DFT results

## WS2, sheet, two layers, parallel, S over W
optB88-vdW results
adhesion energy between the two layers: 0.430 J m-2

## BaSrMn2O6 (No. 187), (1+1) SL
HSE06 results
net magnetic moment μ: 0.60 μB per atom

## NbSe2, nanosheet
PBE+D3(BJ) results
lattice parameter a: 3.429 Å
mean nearest-neighbour distance: 2.599 Å
thickness excluding van der Waals radii: 3.367 Å

## A15 Nb3Sn (No. 223)
MACE-MPA-0 (machine-learned potential) results
mean atomic volume: 19.0 A^3/atom
measured: volume = 18.33 Å³/atom (diffraction)

## Si6GeCSn4 (No. 7), (2+2) SL
revPBE results
DOS within ~0.4 eV of EF: 0.274 states/eV per atom

## Ni2Pd2SiGe3 (No. 6), (2+2) SL
r²SCAN results
DOS within ~0.4 eV of EF: 0.295 states/eV per atom

## HfZrTi2Si4 (No. 2), (2+2) SL
PBEsol results
calculated band gap: 0.00 eV

## Ga2ScAlAs4 (No. 6), (1+1) SL
PBE results
average bond length from Al to its 4 closest atoms: 2.501 Å
average bond length from Sc to its 4 closest atoms: 2.607 Å

## ZrAsBr, nanosheet, bilayer, one layer rotated by 180°, As directly above Br
PBE+D3(BJ) results
remark: doubtful
electron affinity (EA): 3.59 eV

## diamond cubic Si (Fd-3m)
LDA results
G_Hill: 63.53 GPa
aggregate Young's modulus Y (VRH): 156.2 GPa
elastic tensor component C11: 160.1 GPa
elastic tensor component C12: 64.25 GPa
elastic tensor component C44: 76.74 GPa
measured: shear modulus = 64 GPa (300 K), Young's modulus = 170 GPa (single crystal, bulk value), C11 = 167 GPa, C12 = 63.94 GPa (300 K), C44 = 80.36 GPa

## MgCl2, sheet
PBE+D3(BJ) results
lattice parameter a: 3.625 Å
mean nearest-neighbour distance: 2.508 Å
thickness excluding van der Waals radii: 2.765 Å

## MnFeNi2Ge2 (No. 164), (1+1) SL
PBE results
mass per unit volume: 8.306 g/cm^3
mean nearest-neighbour distance: 2.436 Å
lattice parameter a: 4.076 Å
c lattice constant: 5.189 Å
average bond length from Fe to its 14 closest atoms: 2.669 Å
average bond length from Mn to its 14 closest atoms: 2.680 Å

## WTe2, sheet
PBE results
remark: doubtful: it includes the strain energy of another functional's geometry
formation energy: 0.06 eV/atom

## Ag3Au3InSn (P3m1), 2 + 2 superlattice
r²SCAN results
mass per unit volume: 12.75 g/cm^3
mean nearest-neighbour distance: 2.929 Å
lattice parameter a: 6.023 Å
c lattice constant: 9.521 Å
average bond length from Sn to its 12 closest atoms: 2.994 Å
average bond length from In to its 12 closest atoms: 2.979 Å

## CoPtNi2 (No. 10)
PET-OMat-S (machine-learned potential) results
G_Hill: 100.8 GPa
aggregate Young's modulus Y (VRH): 254.7 GPa

## BaSrCa2N2Cl2 (R3m), 1 + 1 superlattice
r2SCAN+rVV10 results
conduction-band effective mass: 0.76 m_e

## SrPd2Ge2 (I4/mmm)
r²SCAN results
mean atomic volume: 19.9 A^3/atom

## Ga3As2Sb (No. 119)
r2SCAN+D3(BJ) results
remark: doubtful: it includes the strain energy of another functional's geometry
formation energy: -0.33 eV/atom

## MoWGe2Si2 (No. 35), (2+2) SL
WC results
calculated band gap: 0.00 eV

## HfNbCN (No. 160), (2+2) SL
r²SCAN results
mass per unit volume: 10.78 g/cm^3
mean nearest-neighbour distance: 2.224 Å
lattice parameter a: 3.189 Å
c lattice constant: 31.20 Å
average bond length from Hf to its 6 closest atoms: 2.254 Å
average bond length from Nb to its 6 closest atoms: 2.256 Å

## Bi2Te3, sheet, two layers, parallel, Te over Te
PET-OMat-S+D3(BJ) (machine-learned potential) results
adhesion energy between the two layers: 0.200 J m-2

## V3Mn3SnPb (No. 187), (1+1) SL
PET-OMat-S (machine-learned potential) results
formation energy: 0.13 eV/atom

## KLiNb2O6 (No. 146)
r2SCAN+D3(BJ)-ATM results
calculated band gap: 3.34 eV

## HfSiO4 (No. 65)
PBE results
hole effective mass (harmonic mean over directions): 1.661 m_e